We ran PET-OMAD-S+D3(BJ) (machine-learned potential) on In2TeSe (R3m, No. 160) and found that its elastic constant C44 is 13.18 GPa and its Poisson's ratio (Hill average) is 0.300.
When Y4AsO4Cl (P2/m) (+1% uniaxial strain along [010], other dimensions held) is calculated with GLLB-SC, the calculated band gap is 2.49 eV.
We ran DFT-LDA on CdSiSe2 (P-6m2) and found that its volume is 24.8 Å³ per atom.
When TaGe (Fm-3m, No. 225) (on the lattice of HfGe) is calculated with DFT (PBE) (remark: doubtful), the mean Fermi velocity is 5.625 10⁵ m/s.
We ran AM05 on HfMn (Pm-3m) (remark: doubtful: the cell isn't fully relaxed) and found that its bulk modulus is 176 GPa.
When Nb7V (P2/m) (+2.4% uniaxial strain along [010]) is calculated with RPBE, the density of states within about 0.2 eV of the Fermi level is 1.486 states/eV per atom.
We ran DFT (PBE) on a 2D slab of NbWS4 (+2.4% biaxial strain in its plane) and found that its density of states within about 0.2 eV of the Fermi level is 0.416 states/eV per atom, its energy relative to the unstrained cell is 15.45 meV/atom and its mean in-plane stress, positive in tension is 3.425 N/m.
We ran DFT-LDA on PbSnO2 (R3m, No. 160) (-1.5% biaxial strain in the (0001) plane) and found that its volume is 17.2 Å³ per atom.
We ran PET-MAD-S 1.6+D3(BJ) (machine-learned potential) on SnTiSSe3 (P3m1, No. 156) and found that its elastic constant C44 is 11.42 GPa and its Poisson's ratio (Hill average) is 0.251.
When Ag3Cu3Sn2 (Amm2) is calculated with PET-OMat-S (machine-learned potential), the formation energy is 0.05 eV per atom.
We ran DFT-LDA on Ti3Mo3Co7 (R3m, No. 160) (+1.5% biaxial strain in the (11-20) plane) and found that its density of states within about 0.4 eV of the Fermi level is 1.426 states/eV per atom.
We ran PET-OMat-S+D3(BJ) (machine-learned potential) on WMoS2Se2 (P-6m2, No. 187) (+1% uniaxial strain along [1-100]) and found that its energy relative to the unstrained cell is 1.079 meV/atom and its uniaxial stress, positive in tension is 1.841 GPa.
We ran rev-vdW-DF2 on InB2P3 (Cmcm, No. 63) (remark: doubtful) and found that its density of states within about 0.4 eV of the Fermi level is 0.267 states/eV per atom.
When Mo2CuNiAl8 (P4/mmm, No. 123) is calculated with DFT (PBEsol), the density of states within about 0.4 eV of the Fermi level is 0.195 states/eV per atom.
We ran DFT (PBEsol) on RuPtPdNi (Pmmm, No. 47) (+1.5% shear strain between [001] and [010]) (remark: doubtful) and found that its mean Fermi velocity is 3.003 10⁵ m/s.
We ran DFT (PBE) on a sheet of WMoS4 and found that its lattice constant a is 3.186 Å, its lattice constant b is 5.519 Å, its mean distance to the nearest neighbour is 2.414 Å, its height between the outermost atoms is 3.133 Å, its shortest distance from Mo to its first shell of neighbours is 2.415 Å and its longest distance from Mo to its first shell of neighbours is 2.421 Å.
When CdSnO2 (P4mm, No. 99) (at 4.5 GPa) is calculated with rev-vdW-DF2, the volume is 15.4 Å³ per atom.
When a sheet of GaN is calculated with PW91, the calculated smallest direct gap is 2.389 eV.
When Zr2GeSiO8 (I-4, No. 82) (-1% biaxial strain in the (100) plane) is calculated with rigid-ion Morse (force field), the volume is 10.1 Å³ per atom.
We ran DFT (PBEsol) on ferruccite (sodium fluoborate) (+2.4% shear strain between [010] and [001]) and found that its lowest optical phonon at the zone centre (negative if imaginary) is 41.44 cm⁻¹, its mean electronic relative permittivity is 1.781 and its long-wavelength refractive index (mean over directions) is 1.335. In experiments on unstrained NaBF4 (Cmcm), the refractive index is 1.301 (at 589 nm, least principal value).
When Ba2NdSbO6 (R-3) (-2.4% uniaxial strain along [0001]) is calculated with DFT (PBEsol), the volume is 15.4 Å³ per atom. As measured, unstrained Ba2NdSbO6 (Fm-3m) has a volume of 15.59 Å³/atom (diffraction).
We ran WC on BaCa2S3 (P-3m1, No. 164) and found that its hole mass (harmonic mean over directions) is 0.483 m_e.
We ran PET-OMat-S (machine-learned potential) on Cd2SSe (I212121, No. 24) (-2% biaxial strain in the (001) plane) and found that its volume is 27.6 Å³ per atom.
When europium(II) telluride (Fm-3m, No. 225) is calculated with PET-OMat-S (machine-learned potential), the formation energy is -1.72 eV per atom. When it is measured, the formation enthalpy is -389.9 kJ/mol (rock-salt, 298 K).